{"compound": "Sr2RhH5", "space_group": "P4/nmm", "method": "PBE", "net magnetic moment [μB/atom]": 0.00}
{"compound": "NaIn4Br5", "space_group": "Cmcm", "method": "HSE06", "theoretical least direct gap [eV]": 1.47}
{"compound": "LiP", "space_group": "P21/c", "method": "r2SCAN", "theoretical band gap [eV]": 1.10}
{"compound": "LuPt2Si", "space_group": "Pnma", "method": "r2SCAN", "shear modulus [GPa]": 64.3, "Young's modulus [GPa]": 171}
{"compound": "LiBO2", "space_group": "Pna2_1", "method": "r2SCAN", "shear modulus [GPa]": 123.4, "Young's modulus [GPa]": 298}
{"compound": "brizziite (NaSbO3)", "system": "no spin", "method": "r2SCAN", "volume [Å³/atom]": 13.0, "observed": "NaSbO3 (R-3): volume 12.92 Å³/atom (diffraction)"}
{"compound": "Sr(OH)2", "space_group": "Cm", "method": "r2SCAN+rVV10", "volume [Å³/atom]": 13.0}
{"compound": "Li4SiS4", "space_group": "P4_2/nmc", "method": "r2SCAN", "theoretical least direct gap [eV]": 4.31}
{"compound": "TcIrAl2", "space_group": "Fm-3m", "method": "r2SCAN", "theoretical band gap [eV]": 0.00}
{"compound": "BaFeO2F", "space_group": "Imma", "method": "r2SCAN", "volume [Å³/atom]": 13.4}
{"compound": "LiCoP3O9", "space_group": "P2_1", "method": "r2SCAN+U", "remark": "the magnetic order is undecided", "net magnetic moment [μB/atom]": 0.21}
{"compound": "MnCrO4", "space_group": "Imma", "method": "r2SCAN+U", "remark": "the magnetic order is undecided", "largest atomic moment [μB]": 2.73, "magnetisation [T]": 0.87, "size of the spin polarisation at Fermi level [%]": 100, "lead of parallel spins over the best other order [meV per magnetic atom]": 4, "observed": "Mn0.5Cr0.5O2 (alloy, orthorhombically distorted rutile, CaCl2 type, Pnnm): saturation moment per atom 0.107 μB"}
{"compound": "NbMoF8", "space_group": "Cmmm", "method": "r2SCAN", "largest atomic moment [μB]": 1.44, "magnetisation [T]": 0.00, "lead of parallel spins over the best other order [meV per magnetic atom]": -4.2}
{"compound": "CrNbO4", "space_group": "Pnc2", "method": "HSE06", "theoretical band gap [eV]": 3.47, "observed": "CrNbO4 (alloy, P42/mnm): band gap 2.39 eV (UV-vis diffuse reflectance)"}
{"compound": "LaRh6In4", "space_group": "P-6m2", "method": "r2SCAN", "net magnetic moment [μB/atom]": 0.00}
{"compound": "TiFeAl", "space_group": "Ama2", "method": "r2SCAN", "density [g/cm³]": 5.05, "energy above competing phases [meV/atom]": 28, "cohesive energy [eV/atom]": 4.65, "states at Fermi level [per eV per atom]": 0.65}
{"compound": "ScCrN2", "space_group": "Fmmm", "method": "r2SCAN+rVV10", "volume [Å³/atom]": 10.0}
{"compound": "Hf3BN", "space_group": "P2_1/m", "method": "r2SCAN", "density [g/cm³]": 12.91, "cohesive energy [eV/atom]": 7.22, "states at Fermi level [per eV per atom]": 0.484}
{"compound": "BiCuOS", "space_group": "P4/nmm", "method": "HSE06", "volume [Å³/atom]": 16.0}
{"compound": "Cs4PdSn4", "space_group": "I222", "method": "r2SCAN", "net magnetic moment [μB/atom]": 0.00}
{"compound": "cubic CsCaBr3", "method": "HSE06", "theoretical band gap [eV]": 5.72}
{"compound": "half-Heusler NaMgP", "space_group": "F-43m", "method": "DD-r2SCANH", "excess of the least direct gap over the band gap by DD-r2SCANH [eV]": 0.03}
{"compound": "Y2CrO4", "space_group": "Immm", "method": "r2SCAN+U", "volume [Å³/atom]": 14.4}
{"compound": "gamma-Ge3N4", "space_group": "Fd-3m", "method": "r2SCAN", "density [g/cm³]": 6.56, "energy above competing phases [meV/atom]": 108, "cohesive energy [eV/atom]": 4.46, "observed": "density 6.57 g/cm³ (γ, spinel)"}